First-principles data

* La2PtGe3 [Imm2, no. 44]: HSE06 near-Fermi-level density of states (DOS, window half-width ≈ 0.2 eV) 0.373 states/eV per atom
* Ti2CuB2 [P4/mbm]: TPSS near-Fermi-level density of states (DOS, window half-width ≈ 0.2 eV) 0.539 states/eV per atom
* Y2CrN [R-3m, no. 166], +3% (0001) biaxial strain: rSCAN near-Fermi-level density of states (DOS, window half-width ≈ 0.2 eV) 0.498 states/eV per atom, average electron speed at the Fermi level 3.198 10⁵ m/s, spin polarisation near the Fermi level 12.83 %, largest single-site spin moment (m_max) 3.993 Bohr magnetons, E(ε) − E(0) 19.53 meV atom⁻¹, average in-plane stress (σxx + σyy)/2 (tensile > 0) 4.993 GPa
* Ir2Ni [P-3m1, no. 164], +2% axial strain along [11-20] at fixed cross-section: HISS near-Fermi-level density of states (DOS, window half-width ≈ 0.2 eV) 0.435 states/eV per atom, spin polarisation near the Fermi level 15.21 %, largest single-site spin moment (m_max) 1.390 Bohr magnetons, E(ε) − E(0) 10.05 meV atom⁻¹, uniaxial stress (tension positive) 11.45 GPa
* MnOsSi4 [P4/mmm, no. 123]: r²SCAN+SOC near-Fermi-level density of states (DOS, window half-width ≈ 0.2 eV) 0.367 states/eV per atom
* TaCo2Al [Fm-3m, no. 225], -1.5% (001) biaxial strain: PBEsol near-Fermi-level density of states (DOS, window half-width ≈ 0.2 eV) 0.515 states/eV per atom, average electron speed at the Fermi level 2.726 10⁵ m/s, spin polarisation near the Fermi level 10.14 %, largest single-site spin moment (m_max) 0.950 Bohr magnetons, E(ε) − E(0) 5.770 meV atom⁻¹, average in-plane stress (σxx + σyy)/2 (tensile > 0) -4.295 GPa; vs experiment: unstrained TaCo2Al (Fm-3m): ordered moment = 0.75 μB (for Co)
* B2 NiMn [Pm-3m], +1.5% uniaxial strain along [111]: LDA near-Fermi-level density of states (DOS, window half-width ≈ 0.2 eV) 0.735 states/eV per atom, average electron speed at the Fermi level 3.435 10⁵ m/s, spin polarisation near the Fermi level -65.54 %, largest single-site spin moment (m_max) 3.577 Bohr magnetons, E(ε) − E(0) 2.305 meV atom⁻¹, uniaxial stress (tension positive) 4.213 GPa
* BaPd2P4 [I4/mmm], on the lattice of BaNi2P4: PBEsol near-Fermi-level density of states (DOS, window half-width ≈ 0.2 eV) 0.257 states/eV per atom